CsCl-type CoSi (Pm-3m), on the lattice of CoAl; DFT-LDA; compression modulus: 174 GPa; vs lab value: unstrained CoSi (P213): bulk modulus 207 GPa
KCNTe (Pbcm); r2SCAN meta-GGA; average electron effective mass: 0.84 m0